Simulation summary

Ti3Ga2N [P4132]
functional: vdW-DF
density of states within about 0.4 eV of the Fermi level: 0.727 states/eV per atom

Zr8OsRu [P-1]
functional: PBEsol
bulk modulus: 121 GPa

Ga₄Al₃N₅P₂ [No. 8], neutral Ga vacancy (VGa) (site 2 of 4), 28-atom cell, from the pure elements
functional: SOGGA
remark: doubtful: it includes the strain energy of another functional's geometry
formation energy: 5.91 eV

manganese disulphide [No. 186], two-dimensional (2D) nanosheet, 2 layers
functional: r²SCAN+rVV10
cleavage energy: 0.34 J/m²

HfGeO4 [P-421m], (100) surface, 11.6 Å film
functional: WC
remark: doubtful: it includes the strain energy of another functional's geometry
surface energy: 1.20 J/m²

Be₆NiO₈ [No. 225]
functional: PBEsol
volume: 6.6 Å³ per atom

CuAl₄ [No. 166]
functional: PBEsol
density of states within about 0.2 eV of the Fermi level: 0.373 states/eV per atom
shear modulus (Hill average): 36.86 GPa
Young's modulus (Hill average): 97.87 GPa
elastic constant C11: 140.8 GPa
elastic constant C12: 66.79 GPa
elastic constant C13: 68.56 GPa

Ta2Sn2S7Se [P3m1], neutral Ta-on-Sn antisite (site 2 of 2), 48-atom cell
functional: rVV10
density of states within about 0.4 eV of the Fermi level: 0.387 states/eV per atom

MnCuGa [No. 194]
functional: PBEsol
density of states within about 0.2 eV of the Fermi level: 0.577 states/eV per atom
spin polarisation near the Fermi level: -32.93 %
shear modulus (Hill average): 71.28 GPa
Young's modulus (Hill average): 181.4 GPa
elastic constant C11: 245.6 GPa
elastic constant C12: 99.45 GPa

Mg₄Ag₃ [No. 139], (100) slab, 8.3 Å film
functional: PBEsol
density of states within about 0.2 eV of the Fermi level: 0.335 states/eV per atom

Nb₃WMo₂, (010)-oriented film, about 8 Å thick ({100} on the underlying tetragonal axes), with Ta for the outermost Mo
functional: PBEsol
density of states within about 0.2 eV of the Fermi level: 1.034 states/eV per atom

Cu₅Si₂S₇ [No. 1], Ag-on-Cu substitution (AgCu) (site 3 of 3), 1 in 10
functional: r2SCAN
substitution energy: 0.59 eV

MnAl₆ [No. 63], Pd-on-Mn substitution (PdMn), 1 in 6
functional: r2SCAN
substitution energy: -0.86 eV

Ti3TaGa2C2 [P3m1], Cl substituting for C (next to 6 Ti), 1 in 8
functional: r2SCAN
density of states within about 0.4 eV of the Fermi level: 0.369 states/eV per atom

Ag2Bi2ZrO4Se2 [I4/mmm]
functional: r2SCAN
volume: 16.6 Å³ per atom

Ca₂Rh₃Pt [No. 166], Ba-on-Ca substitution (BaCa), 1 in 8
functional: MS0
density of states within about 0.4 eV of the Fermi level: 0.744 states/eV per atom

Ba₂Mg₄Sn₃Ge [No. 21], Ag-on-Mg substitution (AgMg) (site 3 of 3), 1 in 12
functional: PBEsol
density of states within about 0.4 eV of the Fermi level: 0.333 states/eV per atom

SrCa4S5 [C2/m], (100) surface, 11.6 Å film
functional: WC
electron affinity: 2.53 eV

In₄GaP₄Sb [No. 44]
functional: SevenNet-0 (machine-learned potential)
formation energy: -0.20 eV per atom

La₂AsSe [No. 59], neutral Se vacancy (VSe), 32-atom cell, from the pure elements
functional: r2SCAN
formation energy: 5.17 eV

In₃Ga₄P₄As₃ [No. 160], Sb-on-P substitution (SbP) (next to 4 In), 1 in 12
functional: HSE06
remark: doubtful: it includes the strain energy of another functional's geometry
substitution energy: 0.80 eV

Ta₄ReWMn₂ [No. 25]
functional: AM05
volume: 15.1 Å³ per atom

Ba2Zn4SiGe3O14 [Pm]
functional: PBEsol
formation energy: -2.07 eV per atom

HfNbAu [No. 129], (100) slab, 5.1 Å film
functional: r2SCAN
work function: 3.73 eV

Ge₂STe [No. 11], (010) slab, 10.0 Å film
functional: PBEsol
ionization potential: 4.66 eV

Al₄NAs₃ [No. 5], neutral N-on-As antisite defect (NAs) (site 1 of 2), 48-atom cell, from the pure elements
functional: r2SCAN
remark: doubtful: it includes the strain energy of another functional's geometry
formation energy: -1.46 eV

NbCo₄Ag [No. 216]
functional: r2SCAN
remark: doubtful
volume: 12.9 Å³ per atom

Ca2Pb2TeS3 [I4/mmm]
functional: HSE06
formation energy: -1.28 eV per atom

HfV3Co4Si4 [Pm]
functional: SevenNet-0 (machine-learned potential)
volume: 12.7 Å³ per atom

Zr₃NiCu₂Al₃ [No. 189], (101̄0) slab, 16.9 Å film
functional: LDA
work function: 3.65 eV

Co6GaAl5 [Cmmm], (010) surface, 12.0 Å film
functional: HSE06
density of states within about 0.2 eV of the Fermi level: 0.278 states/eV per atom

Ca3PCl3 [Pm-3m]
functional: mBEEF
volume: 27.0 Å³ per atom
lab value: volume 26.22 Å³/atom (diffraction)